YTaO4 in P-4m2; r²SCAN; calculated smallest direct gap: 3.293 eV; vs measured: YTaO4 (C2/c): optical gap 5.0 eV (single crystal, absorption edge from Tauc plots of polarized transmittance)
Ca₂BaF₆ in P3̄m1; PBE+D3(BJ); calculated smallest direct gap: 6.862 eV